Calculated properties

ZrBi2CaO6 in R-3, rhombohedral
functional: DFT (PBEsol)
formation energy: -2.26 eV per atom

Cd3S2Se in Immm, orthorhombic, 0.5 GPa
functional: MS-B86bl
remark: doubtful: the gap is so narrow that the bands may be crossed or inverted
computed band gap: 0.08 eV

ZnHg5Se2Te4 in P3m1, trigonal
functional: DFT (PBEsol)
formation energy: -0.19 eV per atom

Ta2MoSi2 in P4/mbm
functional: r2SCAN meta-GGA
resistivity from phonons at 300 K (in the basal plane): 39.24 μΩ cm
resistivity from phonons at 300 K (along c): 52.43 μΩ cm
electron-phonon coupling constant λ: 0.581
electrons' mean free path at 300 K: 3.725 nm

Tl2HSI in P4mm, tetragonal
functional: DFT-LDA
mean electron effective mass: 0.31 electron masses

NaBO2 in Cmc2_1, orthorhombic
functional: vdW-DF3-opt2
volume: 12.9 Å³ per atom
expt.: NaBO2 (R-3c): volume 11.08 Å³/atom (diffraction)

PtGeTe in P2_13, cubic
functional: DFT (PBEsol)
volume: 20.4 Å³ per atom

4H-SiC, (10-10)-plane biaxial strain: +0.5%
functional: HLE17
computed smallest direct gap: 4.188 eV
expt.: unstrained SiC (3C, F-43m): smallest direct gap 6.0 eV (298 K)

PbCa2SrTeSe3 in Pm, monoclinic
functional: DD-r2SCANH
computed smallest direct gap: 3.377 eV

Pt2K4S2TeSe in Cm, monoclinic
functional: DFT (PBEsol)
remark: doubtful
mean electron effective mass: 0.52 electron masses

Ti4IrPt3Ge4 in P-43m
functional: HSE06 hybrid DFT
remark: doubtful: it includes the strain energy of another functional's geometry
energy of mixing from TiPtGe and TiIrGe in the F-43m structure: -3.461 meV/atom

Mg4HgZnTe6 in P3m1
functional: SevenNet-l3i5 (machine-learned potential)
remark: without LO-TO splitting
highest zone-center phonon frequency: 226 cm⁻¹

Sr4BaS5 in I4/mmm
functional: r2SCAN meta-GGA
lowest optical phonon at the zone centre (negative if imaginary): 48.09 cm⁻¹
mean electronic relative permittivity: 4.298
long-wavelength refractive index (mean over directions): 2.073
birefringence (extraordinary less ordinary index): -0.002

Sn3InAg8 in Imm2, orthorhombic
functional: r2SCAN meta-GGA
mean distance from Sn to its 12 nearest neighbours: 3.048 Å

Hg4SSe3 in P-4m2, tetragonal
functional: DFT (PBEsol)
remark: without LO-TO splitting
highest zone-center phonon frequency: 230 cm⁻¹

Pt2PdAl in Fmmm
functional: optB88-vdW
formation energy: -0.69 eV per atom

CaBa3Se4 in Cmmm, orthorhombic
functional: SCAN+rVV10
formation energy: -2.29 eV per atom

PN2Cl5 in P1, triclinic
functional: r2SCAN+D3(BJ)
remark: doubtful
mean electron effective mass: 2.98 electron masses

HfSnO3 in R3m, rhombohedral, initial space group R3m
functional: rSCAN
volume: 14.3 Å³ per atom

Na4OCl2 in I4/mmm, tetragonal
functional: DFT-LDA
computed smallest direct gap: 2.189 eV

AlIn2P2As in Cm, monoclinic, 2 GPa
functional: r2SCAN meta-GGA
lowest optical phonon at the zone centre (negative if imaginary): 44.19 cm⁻¹

Cs2TeBr3Cl3 in Cm, monoclinic
functional: MACE-MPA-0 (machine-learned potential)
shear modulus (Hill average): 5.66 GPa
Young's modulus (Hill average): 13.93 GPa
Poisson's ratio (Hill average): 0.231
longitudinal speed of sound in a polycrystal: 2.126 km/s
transverse speed of sound in a polycrystal: 1.258 km/s
elastic Debye temperature: 123.2 K

ScAgCuIn in F-43m, +2% biaxial strain in the (001) plane
functional: DFT-LDA
density of states within about 0.2 eV of the Fermi level: 0.397 states/eV per atom
mean Fermi velocity: 5.848 10⁵ m/s

CsH2As in Amm2, orthorhombic
functional: r2SCAN meta-GGA
computed band gap: 1.77 eV

GaIn2As2Sb in P3m1, trigonal, uniaxial [0001] strain of +0.8%
functional: r2SCAN meta-GGA
lattice constant a: 4.315 Å
lattice constant c: 10.74 Å
density: 5.474 g/cm³
mean distance to the nearest neighbour: 2.597 Å
shortest distance from Ga to its first shell of neighbours: 2.469 Å
longest distance from Ga to its first shell of neighbours: 2.593 Å

Mg2SiGeAs4 in I-4, tetragonal
functional: GW (G₀W₀@HSE06)
computed band gap: 2.01 eV

K2GeF2Cl4 in I4/mmm, tetragonal
functional: DFT (PBEsol)
lowest optical phonon at the zone centre (negative if imaginary): -46.98 cm⁻¹
mean electronic relative permittivity: 2.618
long-wavelength refractive index (mean over directions): 1.618
birefringence (extraordinary less ordinary index): -0.118

B5As2Sb3 in Imm2, orthorhombic
functional: DFT (PBEsol)
bulk modulus: 116 GPa

AlCuI4 in I-4, tetragonal
functional: DFT-LDA
computed smallest direct gap: 2.561 eV

NiVBaP2 in I-4m2, tetragonal, (110)-plane biaxial strain: +0.8%
functional: DFT (PBEsol)
lattice constant a: 3.867 Å
lattice constant c: 12.61 Å
density: 5.441 g/cm³
mean distance to the nearest neighbour: 2.503 Å
shortest distance from V to its first shell of neighbours: 2.298 Å
longest distance from V to its first shell of neighbours: 2.298 Å

Mo2Ge in P-31m, trigonal
functional: DFT (PBEsol)
density of states within about 0.2 eV of the Fermi level: 0.587 states/eV per atom

CoCuPt8 in Cmmm
functional: PET-OMat-S (machine-learned potential)
remark: without LO-TO splitting
highest zone-center phonon frequency: 222 cm⁻¹